| formula | space group | system | experimental value | theory | remark | result |
|---|---|---|---|---|---|---|
| n-butane (C4H10) | - | pressure: 4 GPa | - | HISS | - | theoretical smallest direct gap 9.944 eV |
| Al2GaSb3 | P3m1 | - | - | GLLB-SC | - | theoretical smallest direct gap 0.987 eV |
| O3Sc2 | R3m | - | O3Sc2 (Ia-3): band gap = 6.0 eV (approximate) | LDA | - | theoretical smallest direct gap 3.512 eV |
| Hg2SeTe2Zn | P3m1 | pressure: 4 GPa | - | HSE06 | - | theoretical smallest direct gap 0.253 eV |
| Hf2SSe5Ti | P3m1 | +1.5% (0001) biaxial strain | - | HSE06+D3 | - | theoretical smallest direct gap 0.918 eV; energy relative to the unstrained cell 5.200 meV/atom; mean in-plane stress, positive in tension 2.208 GPa |
| Pb3Zn2STe4 | R3m | - | - | HSE06 | - | theoretical smallest direct gap 1.404 eV |
| CCdClKO3 | P-6m2 | - | - | PBEsol | - | theoretical smallest direct gap 1.467 eV |
| AgCaSb | Pnma | under biaxial strain of +1.5% in the (001) plane, other dimensions fixed | - | r2SCAN | - | theoretical smallest direct gap 0.531 eV |
| InKS2 | Pna2_1 | -1% (100) biaxial strain | - | PBEsol | - | theoretical smallest direct gap 2.125 eV |
| Pb5Sn2Se7 | Immm | Immm order with 48% unlike pairs | - | HSE06 | - | theoretical smallest direct gap 0.357 eV |
| Ta2MoO8 | Cmm2 | at 5 GPa | - | GLLB-SC | - | theoretical smallest direct gap 3.158 eV |
| SrTe3 | P-42_1m | pressure: 2 GPa | - | r²SCANh | - | theoretical smallest direct gap 1.465 eV |
| AsO2 | C2/c | - | - | M06-HF | - | theoretical smallest direct gap 10.22 eV |
| CO2 | Pbcn | - | - | DD-r²SCANH | - | theoretical smallest direct gap 11.87 eV |
| MgS6Sn5 | C2/m | - | - | LDA | - | theoretical smallest direct gap 0.298 eV |
| Ba4BiI5 | Immm | - | - | evGW@r²SCAN | doubtful: the differences between the cells may be largely numerical noise or rounding | theoretical smallest direct gap 2.781 eV |
| BeMgS6Zn4 | Cm | under uniaxial strain of +2% in the [100] direction | - | GW (G₀W₀@HSE06) | - | theoretical smallest direct gap 4.428 eV |
| BrClILu | P-1 | keeping the LaBrClI lattice | - | DD-PBE0 | - | theoretical smallest direct gap 4.226 eV |
| BBe2HO3 | R-3c | under biaxial strain of +3% in the (0001) plane, other dimensions fixed | - | r²SCAN+rVV10 | - | theoretical smallest direct gap 6.416 eV |
| AsCl2FO | P2_1/c | keeping the POFCl2 lattice | - | HSE06+D3(BJ) | - | theoretical smallest direct gap 4.863 eV |
| NaNbO3 | P4mm | sheared by +3.6% between the [001] and [110] axes | unstrained NaNbO3 (Pbcm): smallest direct gap = 4.45 eV (295 K, spectroscopic ellipsometry) | RS-DDH | - | theoretical smallest direct gap 4.703 eV |
| Sn3GeO8 | Immm | on the lattice of V3GeO8 | - | PBEsol | - | theoretical smallest direct gap 2.983 eV |
| Cl4H2Sn2 | P2_1/c | pressure: 1.5 GPa | - | rVV10 | - | theoretical smallest direct gap 2.667 eV |
| CaO5Pb4 | I4/m | - | - | B1WC | - | theoretical smallest direct gap 1.403 eV |